Simulation summary

Q: What does hybrid DFT (HSE06) give for Cs5Nb2S4Br9 (space group Immm, No. 71)?
A: The calculated largest gap near E_F is 2.806 eV and the calculated highest occupied to lowest unoccupied eigenvalue gap is 2.806 eV.

Q: What does hybrid DFT (HSE06) give for substitutional Si on the W site in monoclinic ZnWO4 (1 in 4) (remark: doubtful)?
A: The calculated largest gap near E_F is 2.361 eV.

In experiments on BP (F-43m), the band gap is 2.0 eV (adamantine, 300 K).
Task: estimate the hybrid DFT (HSE06) result for cubic BP.
Answer: calculated largest gap near E_F 1.979 eV and calculated highest occupied to lowest unoccupied eigenvalue gap 1.979 eV

Q: What does r2SCAN+D3(BJ) give for RbLiCdS2 (space group I-4m2, No. 119)?
A: The calculated largest gap near E_F is 2.583 eV and the calculated highest occupied to lowest unoccupied eigenvalue gap is 2.583 eV.

Task: estimate the DSH result for CdZn3STe3 (space group Pm).
Answer: calculated largest gap near E_F 2.105 eV and calculated highest occupied to lowest unoccupied eigenvalue gap 2.105 eV

Task: estimate the DFT (r2SCAN) result for a neutral Rb vacancy in RbKCa2Sb2 (space group P4mm) (24-atom cell).
Answer: calculated largest gap near E_F 1.751 eV and calculated highest occupied to lowest unoccupied eigenvalue gap 0.000 eV

Measurements on KTaO3 (perovskite, Pm-3m) find a band gap of 3.5 eV.
Task: estimate the hybrid DFT (HSE06) result for KTaO3 (space group C2/m, No. 12).
Answer: calculated largest gap near E_F 5.729 eV and calculated highest occupied to lowest unoccupied eigenvalue gap 5.729 eV

Task: estimate the hybrid DFT (HSE06) result for Sb substituting for Se (site 2 of 3) in Cd7Se3Te4 (space group P1) (1 in 6).
Answer: calculated largest gap near E_F 1.089 eV and calculated highest occupied to lowest unoccupied eigenvalue gap 0.000 eV

In the lab, undoped FeIn2S4 (alloy, Fd-3m) shows a band gap of 1.38 eV (300 K, optical transmission).
Q: What does hybrid DFT (HSE06) give for a neutral missing Fe atom in FeIn2S4 (space group I-42m, No. 121) (35-atom cell) (remark: doubtful)?
A: The calculated largest gap near E_F is 1.359 eV and the calculated highest occupied to lowest unoccupied eigenvalue gap is 1.359 eV.

Q: What does hybrid DFT (HSE06) give for substitutional Cl on the S site (next to 1 Cu, 2 Sc and 1 Sn) in ScCuSnS3 (space group Cmc2_1, No. 36) (5.56% Cl)?
A: The calculated largest gap near E_F is 1.782 eV and the calculated highest occupied to lowest unoccupied eigenvalue gap is 0.000 eV.

Q: What does hybrid DFT (HSE06) give for AgNCO (space group P21/m)?
A: The calculated largest gap near E_F is 4.446 eV and the calculated highest occupied to lowest unoccupied eigenvalue gap is 4.446 eV.

Q: What does hybrid DFT (HSE06) give for substitutional Ga on the B site (site 2 of 2) in LiZnBO3 (space group P-1, No. 2) (1 in 8)?
A: The calculated largest gap near E_F is 5.069 eV and the calculated highest occupied to lowest unoccupied eigenvalue gap is 5.069 eV.

Task: estimate the DD-RSH-CAM result for Al3As2Sb (space group Pm, No. 6).
Answer: calculated largest gap near E_F 1.615 eV and calculated highest occupied to lowest unoccupied eigenvalue gap 1.615 eV

Q: What does DD-PBE0 give for Sr3Lu4O9 (space group R3)?
A: The calculated largest gap near E_F is 5.850 eV and the calculated highest occupied to lowest unoccupied eigenvalue gap is 5.850 eV.

Q: What does hybrid DFT (HSE06) give for Se substituting for As in B4PAsSb2 (space group Pmm2) (1 in 8)?
A: The calculated largest gap near E_F is 0.726 eV and the calculated highest occupied to lowest unoccupied eigenvalue gap is 0.000 eV.

When BaAl2O4 (P63) is measured, the optical gap is 6.5 eV (roughly, at 10 K, by ultraviolet excitation spectroscopy, on a powder).
Task: estimate the PBE0 result for BaAl2O4 (space group P6322).
Answer: calculated largest gap near E_F 6.347 eV and calculated highest occupied to lowest unoccupied eigenvalue gap 6.347 eV

In experiments on undoped Ag2ZnSiS4 (Pc), the optical gap is 3.28 eV (at an unstated temperature, by diffuse reflectance spectroscopy).
Task: estimate the HSEsol result for substitutional O on the S site (site 2 of 4) in Ag2ZnSiS4 (space group Pc, No. 7) (1 in 16).
Answer: calculated largest gap near E_F 2.762 eV and calculated highest occupied to lowest unoccupied eigenvalue gap 2.762 eV

Task: estimate the hybrid DFT (HSE06) result for In2PbBr6 (space group R3, No. 146).
Answer: calculated largest gap near E_F 2.989 eV and calculated highest occupied to lowest unoccupied eigenvalue gap 2.989 eV

Experimentally, undoped GeO2 (rutile, P42/mnm) has a band gap of 4.68 eV.
Task: estimate the hybrid DFT (HSE06) result for substitutional Mo on the Ge site in rutile GeO2 (1 in 8).
Answer: calculated largest gap near E_F 1.775 eV, calculated highest occupied to lowest unoccupied eigenvalue gap 1.775 eV and net μ_spin per cell 2 μB

Experimentally, undoped CaO (Fm-3m) has a band gap of 7.0 eV.
Task: estimate the DFT (r2SCAN) result for substitutional Te on the Ca site in rock-salt CaO (1 in 16) (remark: doubtful: the run may have ended in a false, metastable or unconverged electronic or spin state).
Answer: calculated largest gap near E_F 1.167 eV and calculated highest occupied to lowest unoccupied eigenvalue gap 0.865 eV

Task: estimate the PBEsol+U result for a neutral O interstitial in Ba3Ti2SnO9 (space group Cmm2, No. 35) (30-atom cell).
Answer: calculated largest gap near E_F 2.646 eV and calculated highest occupied to lowest unoccupied eigenvalue gap 2.646 eV

Q: What does HSEsol give for ordered Y3Sc0.5Ga0.5N4 (space group R-3m, No. 166)?
A: The calculated largest gap near E_F is 1.130 eV and the calculated highest occupied to lowest unoccupied eigenvalue gap is 1.130 eV.

Experiment gives undoped Mg2SiO4 (forsterite, olivine, Pnma) a band gap of 8.8 eV (approximate).
Task: estimate the r2SCAN0 result for substitutional Zn on the Si site in Mg2SiO4 (space group P-3m1, No. 164) (1 in 6).
Answer: calculated largest gap near E_F 4.166 eV, calculated highest occupied to lowest unoccupied eigenvalue gap 3.463 eV, net μ_spin per cell 2 μB and maximum local spin moment 0.531 μB

Task: estimate the DFT-LDA result for substitutional I on the Te site in ordered PbS0.5Se0.25Te0.25 (space group P4mm, No. 99) (1 in 4).
Answer: calculated largest gap near E_F 0.510 eV and calculated highest occupied to lowest unoccupied eigenvalue gap 0.000 eV